DFT results

DD-PBE0 gives Zr substituting for V (site 1 of 2) in SrNb2V2O11 (Cm) (1 in 4) (remark: doubtful) a computed maximum gap around the Fermi energy of 2.338 eV. In experiments on undoped SrNb2V2O11 (Cm), the band gap is 2.01 eV (powder, UV-vis diffuse reflectance).
r2SCAN gives Ag<sub>2</sub>PbBr<sub>4</sub> (C2/m) an atomic volume of 31.6 Å³/atom.
r2SCAN+rVV10 gives a V<sub>Rh</sub><sup>0</sup> center (site 1 of 4) in MnFe<sub>2</sub>Rh<sub>9</sub> (P4/mmm) (48-atom cell, from the pure elements) (remark: not the ground state; doubtful: it includes the strain energy of another functional's geometry) a formation enthalpy of 2.15 eV.
LDA predicts that AuGaTe<sub>2</sub> (I-42d) has an enthalpy of formation of -0.06 eV/atom.
PBEsol+D3(BJ) gives the (100) surface of LaInOSe2 (P4/nmm) (6.1 Å film) a γ<sub>surf</sub> of 1.08 J/m^2.
TM gives a two-dimensional crystal of ZrSnS<sub>4</sub> (Cm) (2 layers) an electron affinity of 6.14 eV.
MACE-MPA-0 (machine-learned potential) gives D019 Fe3Ge (P63/mmc) an atomic volume of 12.1 Å³/atom. As measured, it has a volume of 12.21 Å³/atom (diffraction).
PBEsol+DMFT gives HfPdBi (P-62m) a long-time d-shell moment in the paramagnet (maximum over sites) of 0.007 Bohr magnetons, an instantaneous d-shell moment (maximum over sites) of 0.678 Bohr magnetons and a quasiparticle mass enhancement of 1.005.
HSE06 predicts that a V<sub>In</sub><sup>0</sup> center in CoPdAu<sub>2</sub>In (P3m1) (30-atom cell) has an electronic DOS in a window of about ±0.4 eV centered on the Fermi energy of 0.357 states/eV per atom, a spin polarization near the Fermi level of -0.19 %, a total spin magnetic moment of the cell of 0.521 Bohr magnetons and a maximum local spin moment of 2.268 Bohr magnetons.
HSE06 gives a Ti<sub>Sc</sub> center in Sc<sub>3</sub>Ir<sub>2</sub>CoSn<sub>3</sub> (P-62m) (1 in 9) an electronic DOS in a window of about ±0.4 eV centered on the Fermi energy of 0.216 states/eV per atom, a spin polarization near the Fermi level of -7.07 %, a total spin magnetic moment of the cell of 1.646 Bohr magnetons and a maximum local spin moment of 1.158 Bohr magnetons.
r2SCAN+SOC predicts that the (100) surface plane of CaPd<sub>2</sub>In<sub>7</sub> (I4/mmm) (4.6 Å film) has an E<sub>vac</sub> − E<sub>F</sub> of 3.93 eV.
PBEsol gives the (001) surface plane of IrAsTe (P2<sub>1</sub>3) (9.2 Å film) a γ<sub>surf</sub> of 1.24 J/m^2.
TPSS predicts that Co<sub>2</sub>Ni<sub>4</sub>Al<sub>9</sub> (R3) (remark: doubtful: it includes the strain energy of another functional's geometry) has a ΔE<sub>mix</sub> vs. P-3m1 Co<sub>2</sub>Al<sub>3</sub> and P-3m1 Ni<sub>2</sub>Al<sub>3</sub> of -6.233 meV per atom.
PBE0 predicts that NaTl<sub>3</sub>Cu<sub>4</sub>Te<sub>2</sub>O<sub>12</sub> (C2/m) (remark: not the ground state) has a computed maximum gap around the Fermi energy of 3.580 eV, a computed E<sub>gap</sub> (HOMO-LUMO) of 3.580 eV and a maximum local spin moment of 0.742 Bohr magnetons.
MACE-MPA-0 (machine-learned potential) predicts that Ca9TeSe2C9 (P-62m) has a K<sub>0</sub> of 65 GPa.
HSE12s gives a sheet of SbSe2 (C2/m) (2 layers) a computed direct gap E<sub>g</sub>,dir of 1.946 eV.
PBEsol gives a V<sub>C</sub><sup>0</sup> center (site 1 of 2) in Ta<sub>6</sub>CoC<sub>3</sub>S<sub>6</sub> (C2/m) (32-atom cell) an electronic DOS in a window of about ±0.4 eV centered on the Fermi energy of 0.431 states/eV per atom, a spin polarization near the Fermi level of 1.36 %, a total spin magnetic moment of the cell of 0.620 Bohr magnetons and a maximum local spin moment of 0.314 Bohr magnetons.
r2SCAN+D3(BJ) predicts that a Ga<sub>Al</sub> center in NbRu<sub>3</sub>Al<sub>2</sub> (P4/mmm) (1 in 8) has a substitution energy of 0.70 eV.
rev-vdW-DF2 predicts that the (101) surface of La3W2N6 (I4/mmm) (11.7 Å film) has an electronic DOS in a window of about ±0.2 eV centered on the Fermi energy of 0.242 states/eV per atom.
r2SCAN predicts that In substituting for Ga (4-fold site) in Y2Pt4Ga3Si (C222) (1 in 9) has a substitution energy of 0.99 eV.
AM05 gives the (11-20) surface plane of BaOsF<sub>6</sub> (R-3) (7.5 Å film) (remark: doubtful: it includes the strain energy of another functional's geometry) a γ<sub>surf</sub> of 0.24 J/m^2.
PET-OMat-S (machine-learned potential) predicts that GaAl<sub>2</sub>P<sub>2</sub>Sb (I-4m2) has a lowest ω<sub>opt</sub>(Γ) (< 0 if imaginary) of 73.92 cm-1.
WC gives PdAuSb<sub>2</sub> (P-3m1) an electronic DOS in a window of about ±0.2 eV centered on the Fermi energy of 0.423 states/eV per atom and a mean Fermi velocity ⟨v<sub>F</sub>⟩ of 7.404 10⁵ m/s.
HSE03 gives OsSbTe (P2<sub>1</sub>/c) a computed E<sub>gap</sub> of 1.25 eV.
r2SCAN gives the (11-20) surface plane of Co<sub>2</sub>Cu<sub>5</sub> (R-3m) (3.7 Å film) a γ<sub>surf</sub> of 2.03 J/m^2.
HSE06 predicts that InNa2RhSe4 (P2/m) has a crystallographic density D<sub>x</sub> of 5.416 g/cm^3, a mean distance to the closest neighbouring atom of 2.677 Å, a mean bond length at the Rh site for 6-fold coordination of 2.538 Å and a mean bond length at the In site for 6-fold coordination of 2.729 Å.
rev-vdW-DF2 predicts that a V<sub>Zr</sub><sup>0</sup> center in HfZrSe<sub>3</sub>Te (P-3m1) (36-atom cell, from the pure elements) (remark: doubtful: it includes the strain energy of another functional's geometry) has a formation enthalpy of 4.97 eV.
r2SCAN+D3(BJ) predicts that As substituting for S (site 3 of 5) in Hf3S5Te (P3m1) (1 in 20) has a lattice parameter along the a axis of 3.674 Å, a lattice constant c of 18.06 Å, a mean distance between the dopant and its 3 nearest neighbours of 2.641 Å and an atomic volume change ΔΩ/Ω<sub>0</sub> of -0.791 %.
TASK predicts that the (10-10) surface plane of BaZrNb<sub>2</sub>O<sub>8</sub> (P-3m1) (5.1 Å film) has an electron affinity of 3.72 eV.
MACE-MPA-0 (machine-learned potential) gives La3CoGa3Ge2 (P-62m) a single-crystal elastic constant C44 of 57.88 GPa, an isotropic Poisson ratio (VRH) of 0.292, a longitudinal sound velocity v<sub>l</sub> (polycrystalline) of 3.854 km s⁻¹, a polycrystalline transverse sound velocity of 2.090 km s⁻¹ and a Debye temperature from elastic wave velocities of 247.8 K.
LDA predicts that a V<sub>Ni</sub><sup>0</sup> center in PtNiAl<sub>2</sub> (I-4m2) (36-atom cell) has an electronic DOS in a window of about ±0.4 eV centered on the Fermi energy of 0.270 states/eV per atom.
MACE-MPA-0 (machine-learned potential) gives Mn<sub>5</sub>PtC<sub>2</sub> (Immm) (remark: doubtful: the cell is unstable against strain in DFT) a G<sub>H</sub> of 102.0 GPa, an aggregate Young's modulus Y (VRH) of 262.6 GPa, an isotropic Poisson ratio (VRH) of 0.287, a longitudinal sound velocity v<sub>l</sub> (polycrystalline) of 5.818 km s⁻¹, a polycrystalline transverse sound velocity of 3.180 km s⁻¹ and a Debye temperature from elastic wave velocities of 487.5 K.